BiSbSe3 [R3m], Sn substituting for Sb, 1 in 7 by PBE+D3(BJ) (remark: doubtful) -> substitution energy -0.2 eV
Cs2AgGaCl6 [P-3m1] by DFT-PBE -> static dielectric constant 8
ScCu3In2O6 [C2/m, monoclinic], neutral copper vacancy defect (Vac_{Cu}) (site 1 of 2), 36-atom cell by DFT-PBEsol -> net spin moment of the cell 1 μB, largest spin moment on one atom 0.113 μB
Ag2GaSn [P-6m2, hexagonal], (11-20) slab, 6.5 Å film by DFT (r2SCAN) (remark: doubtful: it includes the strain energy of another functional's geometry) -> surface energy 0.3 J/m2
CeFeSi [P4/nmm, tetragonal] by DFT-PBEsol -> lattice constant a 4.004 Å, lattice constant c 6.582 Å, density 7.052 g/cm³, mean distance to the nearest neighbour 2.509 Å, shortest distance between two atoms 2.328 Å; vs measured: a = 4.062, c = 6.752 Å (tetragonal, X-ray diffraction)
PdNiSi2 [P21, monoclinic] by PET-OMat-S (machine-learned potential) -> formation energy -0.3 eV/atom
ordered HgS0.5Se0.5 [P3m1, trigonal] by Stillinger-Weber (force field) (remark: without LO-TO splitting) -> highest zone-center phonon frequency 339 cm-1
ReO3-type ScF3 by DFT-PBEsol -> volume 16 Å³/atom; vs measured: volume 16.15 Å³/atom (300 K, diffraction)
CsInO2 [P63/mmc, hexagonal], (11-20) slab, 3.4 Å film by DFT-PBEsol -> calculated smallest direct gap 2.340 eV
ordered Ta0.5Nb0.5C [P4/mmm, tetragonal] by PET-OMat-S (machine-learned potential) -> formation energy -0.6 eV/atom
Mg2Zn2SnSiO8 [Imm2, orthorhombic] by DFT-PBE -> mean electron effective mass 0.27 m_e
Li2CuO2 [Immm, orthorhombic] by DFT-PBE -> largest spin moment on one atom 0.549 μB; vs measured: ordered moment 0.96 μB (for Cu, with the whole moment ascribed to copper, at 1.5 K, by neutron diffraction, on a powder)
InGaS3 [R32, rhombohedral], selenium dopant on a sulfur site (Se_{S}) (site 1 of 2), 1 in 18 by DFT-PBEsol -> lattice constant a 6.389 Å, lattice constant c 17.11 Å, mean distance from the doped site to its 4 nearest neighbours 2.646 Å, change in volume per atom 0.874 %
GeSiO4 [P21] by DFT-PBEsol -> lattice constant a 4.976 Å, lattice constant b 5.011 Å, lattice constant c 7.020 Å, density 3.125 g/cm³, mean distance to the nearest neighbour 1.678 Å, β of the conventional cell 90.22 °
ordered Zr0.25Hf0.75O2 [Cmmm, orthorhombic], (100) slab, 10.3 Å film by revPBE -> ionization energy 6.8 eV
In6AlAs7 [P1, triclinic] by DFT (r2SCAN) -> lattice constant a 4.274 Å, lattice constant b 9.550 Å, lattice constant c 10.47 Å